[HSE06@PBE] S1 Se1 W1 (P-6m2), P-6m2 ordering, 30% unlike pairs: calculated energy gap = 1.30 eV; vs experiment: S1 Se1 W1 (P3m1): optical gap 1.9 eV (film, 1 layer, 0 K, photoluminescence)